AgCu<sub>4</sub>NiSn<sub>2</sub> (#6)
functional: BLYP
remark: doubtful: it includes the strain energy of another functional's geometry
ΔH<sub>f</sub>: 0.2 eV per atom

Fe<sub>3</sub>Sn (#194)
functional: HSEsol
remark: doubtful
atomic volume: 14 Å^3/atom
observed: volume = 13.98 Å³/atom (diffraction)

Pb<sub>2</sub>Zn<sub>2</sub>S<sub>3</sub>Te (#38)
functional: hybrid DFT (HSE06)
atomic volume: 28 Å^3/atom

C<sub>26</sub>H<sub>16</sub>O<sub>2</sub> (#14), +2% biaxial strain in the (010) plane
functional: r2SCAN+D3(BJ)
lattice parameter a: 17.99 angstrom
cell length b: 7.246 angstrom
unit cell dimension c: 6.681 angstrom
mass density: 1.389 g/cc
average nearest-neighbor distance: 1.164 angstrom
min. C–1NN distance: 1.077 angstrom
observed: C26H16O2 (P21/c): a = 17.914, b = 7.661, c = 6.658 Å (single crystal, 296 K, single-crystal X-ray diffraction, on the paper's own axes)

AuCu<sub>2</sub>GaS<sub>4</sub> (#121), +2% biaxial strain in the (001) plane
functional: DFT-PBEsol
reflectance (589 nm): 5.923 %
refractive index at 589 nm: 1.588
imaginary part of the refractive index at 589 nm: 0.232
refractive index at 193 nm: 2.203
imaginary part of the refractive index at 193 nm: 1.437

NaLi<sub>2</sub>MoO<sub>4</sub> (#113)
functional: hybrid DFT (HSE06)
net magnetization: 0.1 μB per atom

CoAgCu3 (R3m), -1% biaxial strain in the (0001) plane
functional: DFT (r2SCAN)
strain component in the direction normal to (0001): 0.710 %

La<sub>2</sub>CI<sub>2</sub> (#164), on the lattice of Y2CI2
functional: rev-vdW-DF2
bulk modulus B: 74 GPa

Ti<sub>2</sub>W<sub>2</sub>Cu<sub>3</sub> (#156)
functional: DFT (r2SCAN)
mass density: 11.11 g/cc
average nearest-neighbor distance: 2.474 angstrom
lattice parameter a: 4.782 angstrom
unit cell dimension c: 4.938 angstrom
d<sub>avg</sub> (W site to first-shell neighbours): 2.844 angstrom

Cd<sub>4</sub>OS<sub>3</sub> (#31)
functional: hybrid DFT (HSE06)
lattice parameter a: 8.062 angstrom
cell length b: 6.982 angstrom
unit cell dimension c: 6.527 angstrom
mass density: 5.079 g/cc
average nearest-neighbor distance: 2.340 angstrom
min. O–1NN distance: 2.220 angstrom

La<sub>4</sub>PdPt<sub>3</sub>Si<sub>4</sub> (#1), P1 order
functional: r2SCAN-L
remark: doubtful: it includes the strain energy of another functional's geometry
ΔH<sub>f</sub>: -1.1 eV per atom

NbCo3Si2 (P4/mmm)
functional: DFT-PBEsol
mass density: 7.936 g/cc
average nearest-neighbor distance: 2.384 angstrom
lattice parameter a: 2.732 angstrom
unit cell dimension c: 9.133 angstrom
mean distance between the silicon site and the 8 closest atoms: 2.344 angstrom

CaScSb2 (I4/mmm), +2.4% biaxial strain in the (001) plane
functional: DFT (r2SCAN)
strain component in the direction normal to (001): -1.198 %

Au<sub>4</sub>Cu<sub>3</sub>Zn (#139)
functional: DFT-PBEsol
near-Fermi-level density of states (DOS, window half-width ≈ 0.2 eV): 0.305 states/eV per atom

TiMo<sub>3</sub> (#166), +3% biaxial strain in the (11-20) plane, other dimensions held
functional: DFT (r2SCAN)
average nearest-neighbor distance: 2.738 angstrom
min. Mo–1NN distance: 2.738 angstrom
distance from molybdenum to the furthest atom in its first coordination sphere: 2.875 angstrom

ordered W<sub>0.5</sub>Mo<sub>0.5</sub>O<sub>3</sub>, sheet, -0.8% biaxial strain in its plane
functional: DFT (r2SCAN)
conduction-band effective mass: 0.48 m_0

ScHSSe (#36), +3% biaxial strain in the (010) plane
functional: MN15-L
threshold energy for strong absorption (10 per micrometer): 3.001 eV
reflectance (589 nm): 19.08 %
refractive index at 589 nm: 2.551
imaginary part of the refractive index at 589 nm: 0.006
refractive index at 193 nm: 1.727
imaginary part of the refractive index at 193 nm: 1.209

FrK<sub>2</sub>Hg<sub>3</sub>Sb<sub>2</sub> (#166)
functional: MS1
remark: doubtful: it includes the strain energy of another functional's geometry
ΔH<sub>f</sub>: -0.2 eV per atom

stannite Cu<sub>2</sub>HgGeS<sub>4</sub>, +1% uniaxial strain along [100]
functional: r2SCAN+D3(BJ)+SOC
atomic volume: 20 Å^3/atom
observed: unstrained Cu2HgGeS4 (I-42m): volume = 19.84 Å³/atom (diffraction)

In<sub>3</sub>AlP<sub>2</sub>Sb<sub>2</sub> (#38)
functional: PET-OMAD-S (machine-learned potential)
polycrystalline shear modulus in the Voigt-Reuss-Hill approximation: 23.98 GPa
Hill-averaged Young's modulus: 62.67 GPa
isotropic Poisson ratio (VRH): 0.306
Vickers hardness predicted by an empirical model: 3.621 GPa
longitudinal sound velocity v<sub>l</sub> (polycrystalline): 4.161 km s⁻¹
aggregate shear-wave velocity V<sub>S</sub>: 2.198 km s⁻¹

murchisite (Cr<sub>5</sub>S<sub>6</sub>)
functional: DFT (r2SCAN)
remark: not the ground state
lattice parameter a: 6.091 angstrom
unit cell dimension c: 11.71 angstrom
mass density: 3.993 g/cc
average nearest-neighbor distance: 2.464 angstrom
observed: a = 5.982, c = 11.509 Å (hP22), density = 4.261 g/cm³ (x-ray)

Hg<sub>2</sub>GeSiAs<sub>4</sub> (#42)
functional: PET-OMAD-S (machine-learned potential)
atomic volume: 25 Å^3/atom

Si2N2O (Cmc21), +1.2% shear strain between [100] and [001]
functional: MACE-MPA-0 (machine-learned potential)
energy relative to the unstrained structure: 0.335 meV atom⁻¹
tangential stress: 0.737 GPa

LiFeSe<sub>2</sub> (#141)
functional: DFT (r2SCAN)
remark: doubtful: it includes the strain energy of another functional's geometry
ΔH<sub>f</sub>: -0.6 eV per atom